Simulation summary

1. BaLaGaO4 (I4mm, No. 107), uniaxial strain ∥ [001]: -3%: HSE06@PBE theoretical band-gap energy 4.93 eV
2. In2O3 (Pbca, No. 61), sheared by +0.75% between the [100] and [001] axes: r2SCAN meta-GGA theoretical band-gap energy 1.70 eV [expt.: unstrained In2O3 (Ia-3): band gap = 2.6 eV (298 K, indirect)]
3. 1T-SnSe2, sheared by +3% between the [1-100] and [11-20] axes: HSE06@PBE theoretical band-gap energy 0.79 eV [expt.: unstrained SnSe2 (P-3m1): band gap = 1.2 eV (300 K, optical absorption)]
4. Ge7Si (Pmm2), -3% biaxial strain in the (100) plane: HSE06 hybrid DFT (remark: doubtful: the step to a band edge, which was taken from another method's bands, may not hold here) theoretical band-gap energy 0.46 eV
5. PbGe4Se2Te3 (Cm, No. 8): LAK theoretical band-gap energy 0.45 eV
6. SnSb2Te4 (I-4m2, No. 119): B3LYP theoretical band-gap energy 0.00 eV
7. NiAs-type NiTe (P63/mmc, No. 194): PW91 theoretical band-gap energy 0.00 eV
8. CoAgTe4 (P2/m, No. 10), biaxially strained by -0.75% in the (001) plane: DFT-LDA theoretical band-gap energy 0.00 eV
9. SrPbPBr (Pmm2, No. 25), lattice parameters set to BaPbPBr values: HSE06 hybrid DFT theoretical band-gap energy 0.70 eV
10. chalcopyrite MgSiN2 (I-42d): DFT (PBE) theoretical band-gap energy 3.48 eV [expt.: MgSiN2 (wurtzite-type superstructure, orthorhombic, Pna21): band gap = 5.6 eV (powder, X-ray absorption and emission spectroscopy)]
11. Ni3PdSi4 (Pm, No. 6), uniaxial strain ∥ [010]: -1.2%: DFT (PBEsol) theoretical band-gap energy 0.00 eV
12. delta′-Ti2N (I41/amd, No. 141), biaxially strained by -1.5% in the (100) plane: DFT-LDA theoretical band-gap energy 0.00 eV
13. ordered MoS0.5Se1.5 (P3m1, No. 156): PBE0@PBE theoretical band-gap energy 1.75 eV
14. NaLiBi2O6 (R3, No. 146), lattice parameters set to NaLiNb2O6 values: HSE06@PBE theoretical band-gap energy 2.86 eV
15. Ga5AlP2As4 (R3): DFT (PBEsol) theoretical band-gap energy 0.82 eV
16. TaRuP2 (Pmm2, No. 25): DFT (PBE) theoretical band-gap energy 0.00 eV